Computed values

| formula | symmetry | case | theory | result | expt. |
|---|---|---|---|---|---|
| rhombohedral Y₂GeBr₂ | R-3m | - | r2SCAN+D4 | calculated band gap 0.41 eV | - |
| CoRu6Si | P4/mmm | - | DFT (r2SCAN) | volume 13.1 Å³/atom | - |
| ScHf4TaGe4 | P4/m | (210) surface | DFT (r2SCAN) | surface energy 1.87 J/m2 | - |
| rhombohedral AlZnSbS | R3m | - | r2SCAN+rVV10 | magnetic moment 0.00 μB/atom | - |
| orthorhombic Cr₃SiB₄ | Pmmm | - | DFT (PBEsol) | magnetic moment 0.00 μB/atom | - |
| monoclinic MoSc₅N₆ | C2/m | - | DFT (r2SCAN) | calculated band gap 0.09 eV | - |
| (210) cubic NbHoBa₂O₆ surface | Fm-3m | - | DFT (r2SCAN) | surface energy 1.32 J/m2 | - |
| orthorhombic GaZnBa₃ | Cmcm | - | r2SCAN+rVV10 | density 4.70 g/cm³; energy above competing phases 24 meV/atom; cohesive energy 2.54 eV/atom; states at Fermi level 0.61 per eV per atom | - |
| NbPSe | Immm | - | DFT (PBEsol) | shear modulus 82 GPa; Young's modulus 207 GPa | - |
| rhombohedral ordered In₀.₅Al₀.₅BO₃ | R-3 | - | hybrid DFT (HSE06) | highest vibration at Γ, without the longitudinal shift, in HSE06 1277 cm⁻¹; scattering efficiency of the strongest Raman line above 50 cm⁻¹ in HSE06 21.1 10⁻⁹ per cm and steradian; scattering efficiency of all the Raman lines above 50 cm⁻¹, longitudinal ones aside, in HSE06 49.0 10⁻⁹ per cm and steradian; share of the strongest Raman line in the spectrum's area, in HSE06 43 %; frequency of the strongest Raman line in HSE06 504 cm⁻¹ | - |
| antiperovskite RhMn₃N | - | - | DFT (r2SCAN) | volume 12.1 Å³/atom | volume = 12.19 Å³/atom (diffraction) |
| (101) sarcopside-type Ni₃P₂O₈ surface | - | - | r2SCAN+U | surface energy 0.78 J/m2 | - |
| D019 SnFe₃ | - | j: 0.72, double counting: fixed, bands: r2scan, kelvin: 600 | r2SCAN+DMFT at 600 K with J = 0.72 eV and a fixed double counting, paramagnetic, with an assumed rate for phonons | paramagnet's resistivity at 600 K by DMFT 119 μΩ cm | - |
| Ag2ZnSiS4 | I-4 | - | DFT (r2SCAN) | lattice thermal conductivity along a at 300 K by the Boltzmann equation in r2SCAN 0.82 W/(m K); lattice thermal conductivity along b at 300 K by the Boltzmann equation in r2SCAN 0.82 W/(m K); lattice thermal conductivity along c at 300 K by the Boltzmann equation in r2SCAN 0.67 W/(m K); free path beyond which half of the heat is carried at 300 K by the Boltzmann equation in r2SCAN 10.8 nm; mean lattice thermal conductivity with one isotope of each element at 300 K by the Boltzmann equation in r2SCAN 0.78 W/(m K); share of the heat-carrying phonons' scattering that is by four-phonon collisions at 300 K by the Boltzmann equation in r2SCAN 32.8 % | - |
| tetragonal BeZnTe₂ | P-4m2 | - | DFT (r2SCAN) | lattice thermal conductivity in its best direction at 300 K by the Boltzmann equation in r2SCAN 21.32 W/(m K) | - |
| tetragonal TaAs | I4₁md | - | DFT (r2SCAN) | bulk modulus 188 GPa | - |